Within MACE-MPA-0+D3(BJ) (machine-learned potential), tetragonal Cu₂Bi₂O₂SSe (space group P4mm) (+2.4% uniaxial strain along [001]) (remark: without LO-TO splitting) is found to have a highest optical phonon frequency at Γ of 420 1/cm.
BaCa2LaNi (space group P4/mmm) was studied in HISS, where its cell volume per atom equals 38 A^3/atom.
orthorhombic Pb₃Ge₅ (space group Amm2) (+0.75% biaxial strain in the (010) plane) was studied in HSE06, where its computed Eg equals 0.0 eV.
Within r2SCAN+rVV10, orthorhombic Ca₂RhNiZn (space group Imm2) (at 9 GPa) is found to have a cell volume per atom of 17 A^3/atom.
rhombohedral InGa₃AlP₅ (space group R3m) was studied in PBEsol, where its lowest zone-center optical phonon frequency (negative if imaginary) equals 48.95 1/cm.
Within r2SCAN+rVV10, rhombohedral GeSc₂STe₃ (space group R3m) (-0.5% biaxial strain in the (0001) plane) (remark: without LO-TO splitting) is found to have a highest optical phonon frequency at Γ of 292 1/cm.
Within PBEsol, rhombohedral SnB₂TiO₆ (space group R3̄) (+1.6% biaxial strain in the (11-20) plane, other dimensions held) is found to have a computed direct band gap of 2.165 eV.
Within HSEsol, rhombohedral Cd₅SSe₃Te (space group R3m) (at 8 GPa) is found to have a cell volume per atom of 25 A^3/atom.
LuAl2Si2 (space group P-3m1) (+1.6% biaxial strain in the (0001) plane) was studied in PBEsol (remark: without LO-TO splitting), where its highest optical phonon frequency at Γ equals 366 1/cm.
Within WC, VPdSb (space group F-43m) (at 2.5 GPa) is found to have a magnetization M of 0.7 Bohr magnetons per atom.
rhombohedral Ga₄AlN₂As₃ (space group R3m) was studied in PBEsol, where its formation energy from the elements equals -0.2 eV atom⁻¹.
Within HSE06, tetragonal W₂CuPt (space group P4/mmm) (remark: doubtful) is found to have an electronic density of states near the Fermi level (within about 0.2 eV) of 0.670 states/eV per atom and a mean carrier speed at the Fermi energy of 4.375 10⁵ m/s.
Experiment gives BaZrO3 (Pm-3m) a volume of 14.73 Å³/atom (diffraction). Within HSE06, rhombohedral BaZrO₃ (barium zirconium oxide) (space group R3̄) is found to have a cell volume per atom of 16 A^3/atom.
Within HSE12s, monoclinic Pb₂SiGe₃ (space group Cm) (on the lattice of Sn2SiGe3) is found to have a computed Eg of 0.0 eV.
Within LDA, cubic BeO₂ (beryllium peroxide) (space group Pa3̄) is found to have a cell volume per atom of 6 A^3/atom.
orthorhombic Au₂Cu₃AgIn₂ (space group C222) was studied in HSE06, where its cell volume per atom equals 16 A^3/atom.